First-principles data

* HfZrTiSe6, two-dimensional (2D) nanosheet, in-plane εxx = εyy = +0.75%: RPBE calculated band gap 0.20 eV
* gallium(III) phosphate [#82]: GW (G₀W₀@PBE) calculated band gap 7.70 eV; vs measured: GaPO4 (P3121): band gap 7.1 eV
* ordered Sc0.5In0.5N [#166]: LAK calculated band gap 1.68 eV
* cubic potassium metatantalate, ε_biax = -3% in the (001) plane, all other strains zero: GGA-PBEsol calculated band gap 2.23 eV; vs measured: KTaO3 (Pm-3m): band gap 3.5 eV (n-type)